Hg₇P₆Br₄ in P2₁/c | DFT-r2SCAN | volume: 25.9 Å³ per atom
NaLiPo in P4/nmm | r²SCAN+rVV10 | volume: 26.6 Å³ per atom
SrPtAuSb₂ in P2₁/m | DFT-r2SCAN | volume: 24.4 Å³ per atom
Sc6Sb5Te in C2/m | r²SCAN+rVV10 | volume: 25.1 Å³ per atom
SrCuPdF₆ in C2 | r²SCAN+U | volume: 15.0 Å³ per atom
Na₂Pb(SeO₄)₂ in R3̄m | DFT-r2SCAN | volume: 13.7 Å³ per atom
Cu₆Zn₃Ga in P2₁/m | DFT-r2SCAN | volume: 12.3 Å³ per atom
La2Ir12P7 in P-6 | DFT-r2SCAN | volume: 15.3 Å³ per atom
C₁₈H₂₂I₂N₂O₇ in C2 | r²SCAN+rVV10 | volume: 10.2 Å³ per atom
SrPbMnCl6 in P-31c | r²SCAN+U+rVV10 | volume: 28.2 Å³ per atom
Sr₇Pd₄O₁₅ in Pc | DFT-r2SCAN | volume: 14.1 Å³ per atom
K₂TlMoCl₈ in P2/m | r²SCAN+U+rVV10 | volume: 28.6 Å³ per atom
Zr₂CoNi₉ in P4/mmm | DFT-r2SCAN | volume: 12.1 Å³ per atom
Fe₄Ni₁₅Cu in P4/mmm | DFT-r2SCAN | volume: 10.8 Å³ per atom
LiInWF6 in C2/c | r²SCAN+U | volume: 16.4 Å³ per atom
lithium fluorosilicate in P4₂/mnm | DFT-r2SCAN | volume: 9.4 Å³ per atom
CaMg3Au in P21/m | DFT-r2SCAN | volume: 23.9 Å³ per atom
VFeNiIr in Pmmm | DFT-r2SCAN | volume: 12.4 Å³ per atom
Ta₄BTe₅ in C2/m | DFT-r2SCAN | volume: 23.1 Å³ per atom
Sc2PdGa3 in Fmmm | DFT-r2SCAN | volume: 17.5 Å³ per atom
Mg₁₄FeAlO₁₆ in Pmmm | r²SCAN+U | volume: 9.3 Å³ per atom
Sr₄As₃ in Pbam | r²SCAN+rVV10 | volume: 30.3 Å³ per atom [experiment: volume = 30.46 Å³/atom (diffraction)]
MgZn8 in I4/mmm | DFT-r2SCAN | volume: 14.9 Å³ per atom
InTa₂Se₄ in Imm2 | r²SCAN+rVV10 | volume: 24.4 Å³ per atom